Simulation summary

| crystal | symmetry | case | theory | calculated band gap [eV] | measured |
|---|---|---|---|---|---|
| InGd | R-3m | - | HSE06 hybrid DFT | 0.0 | - |
| Zn4N2HF | F222 | - | HSE06 hybrid DFT | 2.7 | - |
| Al2BPAs2 | P3m1 | (11-20) surface, 3.7 Å film | vdW-DF | 0.7 | - |
| Ag2SrTe2 | C2/c | (001)-oriented surface, 10.1 Å thick layer | HSE06 hybrid DFT | 2.3 | - |
| AgPdSr2 | - | (110)-oriented film, thickness of about 13 Å, with substitution of the outermost Ag by Li | HSE06 hybrid DFT | 0.0 | - |
| Na6H2ClF3 | Cm | - | HSEsol | 4.7 | - |
| beta-quartz SiO2 | - | - | HSE06@PBE | 7.5 | SiO2 (phase not stated): band gap = 9.0 eV (300 K) |
| delafossite AlAgO2 | R-3m | (10-10)-oriented surface, 6.7 Å thick layer | r2SCAN meta-GGA | 0.0 | bulk AlAgO2 (R-3m): optical gap = 3.6 eV (powder, diffuse reflectance) |
| SnInAu2 | R3m | - | HISS | 0.0 | - |
| Zn2CuPd6 | Fmmm | (100)-oriented surface, 4.0 Å thick layer | HSEsol | 0.0 | - |
| FeRuLaSi2 | I-4m2 | - | HSE06 hybrid DFT | 0.0 | - |
| HfSeTe | F-43m | (001)-oriented surface, 10.9 Å thick layer | HSE06 hybrid DFT | 0.6 | - |
| MnFe3Co | - | (010) film, about 8 Å thick (on the ordered crystal's own axes), with Pd for the outermost Mn | HSE06 hybrid DFT | 0.0 | - |
| Pd3Pt4Ir | I4/mmm | - | HSE06 hybrid DFT | 0.0 | - |
| Al3Zn2Y3 | Cmcm | (110)-oriented surface, 8.1 Å thick layer | HSEsol | 0.0 | - |
| SnTa4C2P | P-6m2 | (11-20)-oriented surface, 4.9 Å thick layer | HSE06 hybrid DFT | 0.0 | - |